CsMgF3 in Pm-3m | GW (G₀W₀@PBE) | calculated smallest valence-to-conduction band gap at the same k-point 10.48 eV
K2BaSi4 in Ima2, +0.75% biaxial strain in the (001) plane | HSEsol | calculated smallest valence-to-conduction band gap at the same k-point 1.839 eV
MgZnO2 in R3m, +2.4% uniaxial strain along [11-20] | HSE06@PBE | calculated smallest valence-to-conduction band gap at the same k-point 3.266 eV; vs observed: MgZnO2 (alloy, P63mc): band gap 4.5 eV (film)
HfSnS2Se2 in P3m1, -1% biaxial strain in the (0001) plane | DFT-LDA (remark: doubtful: the gap is so narrow that the bands may be crossed or inverted) | calculated smallest valence-to-conduction band gap at the same k-point 0.800 eV
B1 ZnO, +1% biaxial strain in the (001) plane, other dimensions held | GW (G₀W₀@PBE) | calculated smallest valence-to-conduction band gap at the same k-point 3.164 eV; vs observed: unstrained ZnO (P63mc): band gap 3.2 eV (bulk)
BaCaTi2O6 in P4/mmm, +5.4% shear strain between [110] and [001] | GGA-PBE | calculated smallest valence-to-conduction band gap at the same k-point 2.081 eV
Ba2OI2 in Cmmm | HSE06 hybrid DFT | calculated smallest valence-to-conduction band gap at the same k-point 3.671 eV
InAlN2 in P3m1, +0.5% uniaxial strain along [0001] | HSE06@PBE | calculated smallest valence-to-conduction band gap at the same k-point 2.008 eV; vs observed: Al0.5In0.5N (alloy, wurtzite, P63mc): optical gap 2.56 eV (film, sputtered on sapphire, degenerate n-type 10^20-10^21 cm-3, Burstein-Moss shifted)
BiSbSTe2 in R3m, +2% biaxial strain in the (0001) plane | GW (G₀W₀@PBE) | calculated smallest valence-to-conduction band gap at the same k-point 0.573 eV
Sc2InGaO6 in R3, -1.5% biaxial strain in the (0001) plane | GLLB-SC | calculated smallest valence-to-conduction band gap at the same k-point 6.694 eV
YGa2AlN4 in Pm, +1.6% uniaxial strain along [100] | revTPSS | calculated smallest valence-to-conduction band gap at the same k-point 1.887 eV
zinc blende ZnS in F-43m, +1.5% shear strain between [110] and [001] | GGA-PBEsol | calculated smallest valence-to-conduction band gap at the same k-point 2.043 eV; vs observed: unstrained ZnS (β, F-43m): band gap 3.6 eV (0 K)